Calculated properties

As measured, unstrained CdP2 (P43212) has a band gap of 2.02 eV (single crystal, 293 K). We ran M05-2X on alpha-cadmium diphosphide (+1.2% (001) biaxial strain) and found that its computed smallest direct gap is 4.346 eV. We ran DFT-PBEsol on Nb4SnC2P [P-6m2] and found that its computed band gap is 0.00 eV. Experimentally, LiO (P63/mmc) has a highest zone-centre phonon of 790 cm⁻¹ (powder, Raman). We ran DFT-PBEsol on dilithium peroxide (LiO) [C2/m] (remark: without LO-TO splitting) and found that its top optical phonon is 880 cm-1. We ran PET-OMat-S (machine-learned potential) on L12 Ni3Co [Pm-3m] (+2.4% biaxial strain in the (001) plane) and found that its energy relative to the unstrained cell is 8.342 meV/atom and its mean in-plane stress, positive in tension is 4.878 GPa. When Nb2Mo2CN3 [P3m1] is calculated with DFT-PBEsol, the elastic constant C33 is 794.5 GPa, the elastic constant C44 is 257.7 GPa, the Poisson's ratio (Hill average) is 0.226, the longitudinal speed of sound in a polycrystal is 8.743 km/s, the transverse speed of sound in a polycrystal is 5.204 km/s and the elastic Debye temperature is 788.1 K. We ran DFT-r2SCAN on LiTlCl2 [Cmcm] and found that its hole mass (harmonic mean over directions) is 1.083 m_e. We ran DFT-r2SCAN on strontium metavanadate (SrV2O6) [C2/m] (pressure: 6 GPa) and found that its static permittivity is 21.8. We ran r2SCAN+rVV10 on orthorhombic TiPd martensite (+1.2% (100) biaxial strain) and found that its density of states within about 0.2 eV of the Fermi level is 1.036 states/eV per atom and its mean Fermi velocity is 3.141 10⁵ m/s. When CsC2O2 [C2/m] is calculated with DFT-PBEsol (remark: without LO-TO splitting), the top optical phonon is 1780 cm-1. When InGaBSb3 [Cc] is calculated with DFT-PBEsol, the bulk modulus is 60 GPa. When hP12-WB2 [P63/mmc] is calculated with AM05, the density of states within about 0.4 eV of the Fermi level is 0.272 states/eV per atom. Measurements on unstrained HgSe (F-43m) find a band gap of 0.0 eV (zero-gap material). When zinc-blende mercuric selenide [F-43m] ((111) in-plane biaxial strain of -3%, no out-of-plane cell relaxation) is calculated with MS1, the computed band gap is 0.00 eV.